DFT results

compound, space group, system, functional, result, observed
sphalerite ZnSe, -, +1% uniaxial strain along [111], PBEsol, mean atomic volume 22.5 Å^3/atom, unstrained ZnSe (F-43m): volume = 22.55 Å³/atom (diffraction)
ScGaAl2N4, Pm, -, r2SCAN, enthalpy of formation -1.38 eV atom⁻¹, -